DFT results

Experimentally, unstrained TiMn2 (P63/mmc) has a volume of 13.27 Å³/atom (diffraction). At the GGA-PBEsol level, TiMn2 (space group P63/mmc) (-1.5% biaxial strain in the (0001) plane) shows a volume per atom of 12.0 A^3/atom. According to r²SCAN, a sheet of TaIrTe4 (+1% biaxial strain in its plane) has a ⟨d_NN⟩ of 2.702 angstrom, a vertical distance between the top and bottom atoms of 3.962 angstrom, a shortest center-to-vertex distance in the Te coordination polyhedron of 2.648 angstrom and a d_max from Te to its first coordination shell of 2.912 angstrom. Measurements on unstrained InN (zincblende, F-43m) find a band gap of 0.61 eV (direct). At the HSEsol level, cubic indium nitride (+2% uniaxial strain along [111]) shows a calculated direct band gap of 0.256 eV. At the DFT-LDA level, RuRh (space group P2/m) (on the lattice of RuCo) shows a calculated E_g of 0.00 eV.